r2SCAN+rVV10 gives S7Sb2Ta2 (Imm2) an average volume per atom of 25.5 Å³ per atom. r2SCAN meta-GGA gives intermetallic Er2RuIn (P4/mmm) an average volume per atom of 22.3 Å³ per atom. When it is measured, the volume is 22.33 Å³/atom (293 K, diffraction). r2SCAN+U predicts that CeCrZrO6 (cerium chromium zirconium oxide) (P42nm) has an average volume per atom of 12.5 Å³ per atom. r2SCAN meta-GGA gives Ta3AlB8 (P6/mmm) an average volume per atom of 9.0 Å³ per atom. r2SCAN meta-GGA predicts that AgPb2IrO6 (silver lead iridium oxide) (R3) has an average volume per atom of 14.2 Å³ per atom. r2SCAN meta-GGA gives Ca2Pt5P2 (calcium platinum phosphide) (P4/mmm) an average volume per atom of 16.6 Å³ per atom. r2SCAN+rVV10 predicts that Tc3Te4Cl (P-1) has an average volume per atom of 25.0 Å³ per atom. r2SCAN meta-GGA gives Ba2EuRuO6 (C2/m) an average volume per atom of 14.9 Å³ per atom. r2SCAN meta-GGA gives intermetallic Sc11Ni4Zn9 (Cmmm) an average volume per atom of 17.3 Å³ per atom. r2SCAN meta-GGA predicts that LaMg3Si2 (lanthanum magnesium silicide) (C2/m) has an average volume per atom of 21.9 Å³ per atom. r2SCAN meta-GGA gives Ti2Ir5Ge (titanium iridium germanide) (Pbam) an average volume per atom of 14.3 Å³ per atom. r2SCAN+rVV10 predicts that InPa2Se6 (indium protactinium selenide) (C2/m) has an average volume per atom of 25.1 Å³ per atom. r2SCAN meta-GGA gives Ca2IrPdN (calcium iridium palladium nitride) (P4/mmm) an average volume per atom of 18.6 Å³ per atom. r2SCAN+rVV10 predicts that intermetallic CaIn4Bi2 (P21/c) has an average volume per atom of 29.7 Å³ per atom. r2SCAN meta-GGA predicts that intermetallic ScAgInSn (Pmmm) has an average volume per atom of 21.2 Å³ per atom. r2SCAN+rVV10 gives C26H36CoN2O14 (P-1) an average volume per atom of 8.6 Å³ per atom. r2SCAN meta-GGA gives intermetallic Ti5MoPt4 (P4/mmm) an average volume per atom of 15.7 Å³ per atom. r2SCAN+rVV10 predicts that C14H13CoNO7 (P-1) has an average volume per atom of 9.0 Å³ per atom. r2SCAN meta-GGA predicts that La4ZnGaO (lanthanum zinc gallium oxide) (Cmcm) has an average volume per atom of 27.2 Å³ per atom. r2SCAN meta-GGA gives intermetallic SrGa6 (P4/mmm) an average volume per atom of 20.9 Å³ per atom. r2SCAN meta-GGA predicts that MnPd6Pt2 (C2/m) has an average volume per atom of 14.9 Å³ per atom. r2SCAN+U gives AtEuNiO6 (P312) an average volume per atom of 13.4 Å³ per atom. r2SCAN meta-GGA predicts that intermetallic Sr5Mg2Zn (Pbam) has an average volume per atom of 39.6 Å³ per atom. r2SCAN meta-GGA gives ScRh2Sb (scandium rhodium antimonide) (I4/mmm) an average volume per atom of 16.4 Å³ per atom. r2SCAN meta-GGA predicts that intermetallic La12Ni6Au (Im-3) has an average volume per atom of 27.1 Å³ per atom. r2SCAN meta-GGA predicts that intermetallic PdAu5Zn8 (I-4) has an average volume per atom of 16.1 Å³ per atom. r2SCAN meta-GGA gives intermetallic La3Au4Ga2 (C2/m) an average volume per atom of 23.7 Å³ per atom. r2SCAN meta-GGA predicts that La2SiO4Te (Pbcm) has an average volume per atom of 16.9 Å³ per atom. r2SCAN meta-GGA predicts that Zr4C2SbSe (P-6m2) has an average volume per atom of 17.3 Å³ per atom. r2SCAN+rVV10 gives Cs2Ag2SrI6 (cesium silver strontium iodide) (C2/m) an average volume per atom of 45.2 Å³ per atom. r2SCAN+U+rVV10 gives NiBr3 (nickel bromide) (R-3) an average volume per atom of 25.3 Å³ per atom. r2SCAN meta-GGA predicts that Sc2MoIr5B2 (scandium molybdenum iridium boride) (P4/mbm) has an average volume per atom of 13.8 Å³ per atom.